DFT results

formula; symmetry; system; functional; remark; calculated minimum vertical gap between the valence and conduction bands [eV]; measured
karelianite (vanadium(III) oxide); -; -; PBE0; -; 2.94; V2O3 (monoclinic, antiferromagnetic insulator, C2/c): band gap 0.75 eV (single crystal, optical conductivity)
spinel tin(IV) nitride; -; -; B3LYP; -; 1.69; band gap 1.55 eV (γ, spinel)
K3SmGa3B12S12I; P6322; -; MS2; 4f levels left out; 2.76; optical gap 2.35 eV (diffuse reflectance)
A-type praseodymium sesquioxide; -; -; rev-vdW-DF2; 4f levels left out; 4.02; -
yellow-phase cesium lead triiodide; -; cell and ions relaxed in r2SCAN+rVV10; PBE0; -; 3.90; -
double perovskite barium gadolinium niobate; I4/m; -; revPBE+D3; -; 3.01; -
chiolite Na5Al3F14; -; -; r2SCAN+D4; -; 7.88; -
tetragonal thallium monosulfide; I4/mcm; -; BLYP; -; 1.24; TlS (TlS II, α-NaFeO2 type, R-3m): optical gap 1.0 eV (298 K, high-pressure phase retained at ambient pressure, uncertainty 0.1 eV, optical absorption)